Calculated properties

1. SnGe2N4 in No. 74, carbon substitutional on nitrogen (CN) (next to 3 Ge and 1 Sn), site fraction 1/16: GGA-PBEsol ΔE_sub 2.9 eV
2. NiCo2VSi2 in No. 11: GGA-PBEsol mean density of states in a window of roughly ±0.4 eV centred on E_F 0.864 states/eV per atom
3. VNiSi in F-43m: GGA-PBE (remark: doubtful: it includes the strain energy of another functional's geometry) enthalpy of formation -0.3 eV/atom
4. ReMoSe4 in No. 12, free-standing 2D crystal, 2-layer slab: GGA-PBE work function Φ 4.2 eV
5. Zn8SeS3Te4 in I-4m2: Stillinger-Weber (force field) bulk modulus B 86 GPa
6. monoclinic KO3Cl in P21/m, (010) surface, 11.2 Å film: GGA-PBEsol E_surf 0.2 J/m^2
7. AlZnScO4 in No. 160, indium substitutional on scandium (InSc), site fraction 1/4: DFT-LDA unit-cell parameter a 3.199 Å, c 25.16 Å, average of the 6 shortest interatomic distances from the doping site 2.158 Å, volumetric strain based on volume per atom 1.160 %
8. ordered In0.5Ga0.5Se in No. 164: PBEsol+D3(BJ) electron band mass 0.07 m_0
9. (001)-oriented rock-salt LaAs surface in No. 225, 15.3 Å thick film: GGA-PBEsol E_surf 0.7 J/m^2
10. (11-20)-oriented 2H delafossite AlAuO2 surface, 4.4 Å thick film: AM05 (remark: doubtful: it includes the strain energy of another functional's geometry) E_surf 1.6 J/m^2
11. CdPbSSe in No. 160: HSE computed minimum direct band gap 2.003 eV
12. (11-20)-oriented WHfC surface in No. 156, 7.7 Å thick film: GGA-PBE (remark: doubtful: it includes the strain energy of another functional's geometry) E_surf 2.9 J/m^2
13. Sn3HfO8 in No. 21, nitrogen substitutional on oxygen (NO) (site 3 of 3), dopant: N, 4.17%: BLYP computed width of the largest electronic gap close to E_F 1.248 eV, computed highest occupied to lowest unoccupied eigenvalue gap 1.248 eV
14. rhombohedral Sb2Se3, neutral antimony antisite on the selenium site (SbSe) (6-fold site), periodic cell with 35 atoms: r²SCAN+rVV10 computed highest occupied to lowest unoccupied eigenvalue gap 0.000 eV
15. fcc Ag: GGA-PBE calculated density 10.06 g/cm³, average nearest-neighbor distance around Ag (CN = 12) 2.931 Å [experimental value: density 10.49 g/cm³ (cubic)]
16. monoclinic MoTe2: r²SCAN+D3(BJ) mean density of states in a window of roughly ±0.4 eV centred on E_F 0.295 states/eV per atom
17. Cd2Ba3Sb4 in No. 12: TPSS computed bandgap energy 0.0 eV
18. rock-salt MgO, neutral magnesium-site vacancy (VMg), 32-atom host supercell, Mg-rich regime: GGA-PBEsol E_f 8.8 eV
19. (100)-oriented CuYAs2 surface in No. 129, 3.9 Å thick film: GGA-PBEsol mean density of states in a window of roughly ±0.2 eV centred on E_F 0.265 states/eV per atom
20. Mo2W2S5Se3 in No. 8, free-standing 2D crystal, 2-layer slab: DFT-LDA (remark: doubtful) VBM depth below vacuum 5.2 eV
21. rock-salt RbH: r²SCAN computed width of the largest electronic gap close to E_F 3.323 eV, computed highest occupied to lowest unoccupied eigenvalue gap 3.323 eV [experimental value: band gap 4.91 eV (powder, optical transmission)]
22. NbTiSi4 in No. 38: MACE-MPA-0 (machine-learned potential) (remark: without LO-TO splitting) ω_max(Γ) 381 cm⁻¹
23. AlIn2As2Sb in No. 44: SevenNet-l3i5 (machine-learned potential) arithmetic mean of the Voigt and Reuss shear moduli 20.43 GPa, E_VRH 53.92 GPa, ν_H 0.319, Vickers hardness predicted by an empirical model 3.085 GPa, polycrystalline longitudinal elastic wave velocity v_l 3.961 km s⁻¹, transverse wave speed c_T in a polycrystalline solid 2.041 km s⁻¹
24. ordered AlP0.5Sb0.5 in No. 156: GGA-PBEsol volume 25 Å³ per atom
25. (0001)-oriented dhcp Al surface, 4.7 Å thick film: PET-OMAD-S (machine-learned potential) E_surf 0.9 J/m^2 [experimental value: Al (Fm-3m): mean surface energy 1.1 J/m² (300 K, approximate)]
26. ZrWC2 in P-6m2, (11-20) surface, 7.7 Å film: DFT-LDA mean density of states in a window of roughly ±0.2 eV centred on E_F 0.667 states/eV per atom
27. (010)-oriented Ga2Te3 surface in No. 9, 6.4 Å thick film: PBEsol+D3 computed bandgap energy 0.5 eV [experimental value: bulk Ga2Te3 (F-43m): band gap 1.1 eV (298 K)]
28. LaB6 in No. 221, neutral boron self-interstitial (B_i), periodic cell with 28 atoms: GGA-PBEsol mean density of states in a window of roughly ±0.4 eV centred on E_F 0.136 states/eV per atom
29. PdSeO3 in No. 11, free-standing 2D crystal, 1-layer-thick film: GLLB-SC direction-averaged hole mass m_h (harmonic mean) 2.202 m_0
30. Mg2Zn2SiGeS8 in C2/m, Sb substituting for Ge, 1 in 4: GGA-PBEsol (remark: doubtful: the moment doesn't fit the electron count, so bands are partly filled on this k-mesh) total spin moment m_s of the cell 0.554 μ_B, largest local magnetic moment (spin contribution) 0.068 μ_B
31. Al5In2As7 in No. 119, neutral aluminum antisite on the arsenic site (AlAs) (site 4 of 4), periodic cell with 28 atoms: GGA-PBEsol (remark: doubtful) total spin moment m_s of the cell 0.496 μ_B, largest local magnetic moment (spin contribution) 0.044 μ_B
32. Bi6Te6SeS2, free-standing 2D crystal: GGA-PBE electron affinity (EA) 4.6 eV